Computed values

Calculations on orthorhombic Cs₂Pt₃S₄ [Fmmm, #69] with DFT-r2SCAN yield a formation energy from the elements of -0.90 eV atom⁻¹.
Calculations on rhombohedral Ga₇Sb₅Te₃ [R3m, #160] with DFT-r2SCAN yield a formation energy from the elements of -0.28 eV atom⁻¹.
Calculations on La2IrPtAs2 [P-3m1] with DFT-r2SCAN yield a formation energy from the elements of -1.30 eV atom⁻¹.
With rev-vdW-DF2, we obtain for TlSe-type InGaTe₂ a formation energy from the elements of -0.29 eV atom⁻¹.
Calculations on tetragonal Sc₂Pt₂Pb [P4/mbm, #127] with DFT-r2SCAN yield a formation energy from the elements of -1.06 eV atom⁻¹.
With DFT-r2SCAN, we obtain for lanarkite-type dilead molybdate a formation energy from the elements of -1.80 eV atom⁻¹. In the lab, Pb2MoO5 (C2/m) shows a formation enthalpy of -1.651 eV/atom (298.15 K, solution calorimetry).
Calculations on tetragonal Y₂Pd₂Pb [P4/mbm, #127] with DFT-r2SCAN yield a formation energy from the elements of -0.90 eV atom⁻¹.
Calculations on tetragonal SrLaTiMoO₆ [I4̄, #82] with DFT-r2SCAN yield a formation energy from the elements of -3.13 eV atom⁻¹.
With DFT-r2SCAN, we obtain for orthorhombic Ba₂Mn₂BiAs₃ [Imm2, #44] a formation energy from the elements of -0.94 eV atom⁻¹.
With r2SCAN+rVV10, we obtain for cubic rubidium aluminate (RbAlO₂) [Fd3̄m, #227] a formation energy from the elements of -2.81 eV atom⁻¹.
Calculations on Li2NdPb6 [F-43m] with DFT-r2SCAN yield a formation energy from the elements of -0.23 eV atom⁻¹.
Calculations on cubic Rh₂FeGa [Fm3̄m, #225] with DFT-PBE yield a formation energy from the elements of -0.42 eV atom⁻¹.
Calculations on tetragonal FeIn₂F₄ [I4/mmm, #139] with r2SCAN+U yield a formation energy from the elements of -2.04 eV atom⁻¹.
With DFT-r2SCAN, we obtain for cubic FeRuOsGa [F4̄3m, #216] a formation energy from the elements of -0.09 eV atom⁻¹.
With r2SCAN+rVV10, we obtain for Li3La3As4 [I-43d] a formation energy from the elements of -1.18 eV atom⁻¹.
With DFT-r2SCAN, we obtain for monoclinic AgNi₂O₄ [P2/m, #10] a formation energy from the elements of -0.85 eV atom⁻¹.